Simulation summary

* Na2Li4AsSb (space group Pmm2): r²SCAN enthalpy of formation -0.69 eV/atom
* ZrSiC2 (space group P3m1), -1.2% biaxial strain in the (0001) plane: r²SCAN volume per atom 13.2 Å^3/atom
* Ca<sub>2</sub>AgIn (space group P4/mmm, no. 123): HSE near-Fermi-level density of states (DOS, window half-width ≈ 0.2 eV) 0.489 states/eV per atom
* MgBr2 (space group P63mc): HSE06+D3(BJ) volume per atom 25.4 Å^3/atom
* ordered MgTe<sub>0.25</sub>Se<sub>0.75</sub> (space group Pm-3m, no. 221), under biaxial strain of +2% in the (111) plane: GGA-PBEsol lowest zone-center optical phonon frequency (negative if imaginary) 49.39 cm^-1
* PtNi<sub>2</sub>Al<sub>3</sub> (space group P4/mmm, no. 123): GGA-PBEsol volume per atom 12.6 Å^3/atom
* Mg<sub>3</sub>Te<sub>2</sub>S (space group Cc, no. 9), under biaxial strain of +0.75% in the (001) plane: GGA-PBEsol (remark: without LO-TO splitting) top zone-centre optical mode 313 cm^-1
* SrMgAg<sub>2</sub>In<sub>2</sub> (space group P-3m1, no. 164), under +4.5% shear between [1-100] and [0001]: PET-MAD-S 1.6 (machine-learned potential) lowest zone-center optical phonon frequency (negative if imaginary) 44.72 cm^-1
* MgZrAg (space group P4/nmm, no. 129): r2SCAN-L (remark: doubtful: it includes the strain energy of another functional's geometry) enthalpy of formation -0.11 eV/atom
* L12 PdCu<sub>3</sub>, at p = 3 GPa: PET-MAD-S 1.6 (machine-learned potential) lowest zone-center optical phonon frequency (negative if imaginary) 140.4 cm^-1
* NiAg<sub>2</sub> (space group I4/mmm, no. 139): AM05 lowest zone-center optical phonon frequency (negative if imaginary) 112.5 cm^-1
* CrAu<sub>3</sub> (space group Pm-3m, no. 221): GGA-PBEsol volume per atom 16.5 Å^3/atom
* Rb<sub>2</sub>ThAu<sub>2</sub>Se<sub>4</sub> (space group C2/m, no. 12), keeping the Rb<sub>2</sub>ThAu<sub>2</sub>Te<sub>4</sub> lattice: GGA-PBEsol (remark: without LO-TO splitting) top zone-centre optical mode 179 cm^-1
* A15 V<sub>3</sub>Pt, under biaxial strain of +0.8% in the (001) plane: CHGNet 0.3.0 (machine-learned potential) volume per atom 14.1 Å^3/atom; vs measured: unstrained V3Pt (Pm-3n): volume = 13.89 Å³/atom (diffraction)
* VAu<sub>3</sub> (space group I4/mmm, no. 139): BLYP (remark: not the ground state) volume per atom 18.6 Å^3/atom
* Li<sub>2</sub>CaOTe (space group P4/mmm, no. 123), keeping the Li<sub>2</sub>CaOSe lattice: HSE theoretical band gap E<sub>g</sub> 2.40 eV
* RbZnP (space group P-6m2): GGA-PBEsol C13 8.93 GPa, C33 57.43 GPa, C44 15.81 GPa, Poisson's ratio (Voigt–Reuss–Hill average) 0.223, aggregate compressional wave velocity V<sub>P</sub> 4.362 km s⁻¹, v<sub>t</sub> (polycrystal) 2.605 km s⁻¹
* Mg<sub>2</sub>LiTlSe<sub>4</sub> (space group Cm, no. 8): MACE-MPA-0 (machine-learned potential) enthalpy of formation -0.94 eV/atom
* NbPt (space group Amm2), +1% uniaxial strain along [001], other dimensions held: r²SCAN theoretical band gap E<sub>g</sub> 0.00 eV; vs measured: unstrained NbPt (phase not stated): band gap = 0 eV (a metal, no gap)
* silver phosphate (Ag<sub>3</sub>PO<sub>4</sub>) (space group P-3m1, no. 164), +1% axial strain along [11-20] at fixed cross-section: HSE theoretical band gap E<sub>g</sub> 1.70 eV
* SrAg<sub>5</sub> (space group F-43m, no. 216): PET-OMAD-S (machine-learned potential) enthalpy of formation -0.14 eV/atom
* thortveitite-type In2Ge2O7 (space group C2/m), +0.5% biaxial strain in the (001) plane: HSE theoretical band gap E<sub>g</sub> 3.85 eV; vs measured: unstrained In2Ge2O7 (C2/m): band gap = 4.43 eV
* La<sub>2</sub>Ir<sub>2</sub>Pd (space group C2/m, no. 12): HSE theoretical band gap E<sub>g</sub> 0.00 eV
* InSc3N2As2 (space group P3m1): HSE (remark: doubtful) theoretical lowest direct bandgap 0.230 eV
* Sc<sub>3</sub>Si (space group Pm-3m, no. 221): r²SCAN enthalpy of formation -0.36 eV/atom
* GeIrF<sub>6</sub> (space group R-3, no. 148): r²SCAN volume per atom 12.8 Å^3/atom
* FrRbS<sub>4</sub> (space group C2/m, no. 12): SG4 theoretical band gap E<sub>g</sub> 0.00 eV
* Ca<sub>2</sub>SrI<sub>6</sub> (space group P-62m, no. 189): GGA-PBEsol (remark: without LO-TO splitting) top zone-centre optical mode 146 cm^-1
* L12 titanium trialuminide (space group Pm-3m, no. 221): TM near-Fermi-level density of states (DOS, window half-width ≈ 0.4 eV) 0.552 states/eV per atom
* Cd<sub>2</sub>Mg<sub>3</sub>ZnO<sub>6</sub> (space group P1, no. 1): GGA-PBEsol lowest zone-center optical phonon frequency (negative if imaginary) 73.85 cm^-1
* LiLaAg2P2 (space group P-3m1): MACE-MPA-0 (machine-learned potential) C44 32.61 GPa, Poisson's ratio (Voigt–Reuss–Hill average) 0.315, aggregate compressional wave velocity V<sub>P</sub> 4.403 km s⁻¹, v<sub>t</sub> (polycrystal) 2.290 km s⁻¹, Θ<sub>D</sub> (elastic) 286.2 K
* La<sub>2</sub>STeH<sub>2</sub> (space group P-3m1, no. 164): HSE theoretical band gap E<sub>g</sub> 2.50 eV